| Compound | Space group | System | Method | Remark | Result | observed |
|---|---|---|---|---|---|---|
| CaCdSi | Cmcm, no. 63 | - | r²SCAN | doubtful: two programs disagree under PBEsol | lattice constant c 8.107 Å | - |
| TlI | Fm-3m | - | SOGGA | - | volume 40.1 Å³ per atom | TlI (Pm-3m): volume = 36.99 Å³/atom (diffraction) |
| AlHg2KS4 | I222, no. 23 | - | PBEsol | - | lowest optical phonon at the zone centre (negative if imaginary) 34.92 cm⁻¹; mean electronic relative permittivity 5.659; long-wavelength refractive index (mean over directions) 2.379 | - |
| CrTa5 | P4/mmm, no. 123 | - | HSE06 | - | volume 17.0 Å³ per atom | - |
| ordered SrCd2Al0.5In0.5Si | C2, no. 5 | on the lattice of Sr2Zn4AlInSi2 | r²SCAN | - | density of states within about 0.2 eV of the Fermi level 0.207 states/eV per atom | - |
| Ag5Ni | Cmmm, no. 65 | - | r2SCAN+SOC | - | density of states within about 0.2 eV of the Fermi level 0.363 states/eV per atom | - |
| Nb3VS10 | Pm | - | r2SCAN+D3(BJ) | doubtful: the cell and its end members may not have kept one structure | energy of mixing from V2S5 and Nb2S5 in the P21/m structure 13.51 meV/atom | - |
| hexagonal BaBr2 | P-62m, no. 189 | +1.5% uniaxial strain along [1-100] | PBEsol | - | volume 32.6 Å³ per atom | unstrained BaBr2 (Pnma): volume = 33.90 Å³/atom (diffraction) |
| Ta2HfSi6 | C222 | - | r²SCAN | - | energy of formation -0.47 eV per atom | - |
| BaMgPt4 | F-43m, no. 216 | - | HSE06 | without LO-TO splitting | top optical phonon 205 cm⁻¹ | - |
| MgPtPdGe | Pmmm | - | MACE-MPA-0 (machine-learned potential) | without LO-TO splitting | top optical phonon 241 cm⁻¹ | - |
| Sr2AuO2I | R-3m | - | r2SCAN+D3(BJ) | - | energy of formation -2.17 eV per atom | - |